WGeO4 (space group P4/mmm, #123) (at 6 GPa) was studied in r²SCAN, where its electronic DOS in a window of about ±0.2 eV centered on the Fermi energy equals 0.530 states/eV per atom.
CB4Cl6O (space group R3m, #160) (at 1.5 GPa) was studied in r2SCAN+D3(BJ), where its cell volume per atom equals 19.1 Å3/atom. Measurements on CB4Cl6O (R3m) at ambient pressure find a volume of 22.69 Å³/atom (292 K, diffraction).
Within PBEsol+DMFT, TiAuAl (space group P63/mmc) is found to have a maximum PM-phase persistent d-shell moment of 0.436 μ_B, an instantaneous d-shell moment (maximum over sites) of 1.712 μ_B and a quasiparticle mass renormalisation of 1.350.
Within TASK, WFeB2 (space group Pnma, #62) is found to have an electronic DOS in a window of about ±0.4 eV centered on the Fermi energy of 0.413 states/eV per atom.
Within B1WC, Pb2Zn2STe3 (space group R3m) is found to have a calculated energy band gap of 1.22 eV.
BaLuTe2Br (space group P4/mmm, #123) was studied in DFT-LDA, where its bulk elastic modulus equals 45 GPa.
Ba3W2O9 (space group R-3m) was studied in HSE, where its E_form equals -2.72 eV atom⁻¹.
Within PET-OMat-S (machine-learned potential), NaLaIn2I6 (space group R3, #146) (-1.5% uniaxial strain along [0001]) is found to have an E(ε) − E(0) of 0.259 meV per atom and a uniaxial tensile stress (negative in compression) of -0.117 GPa.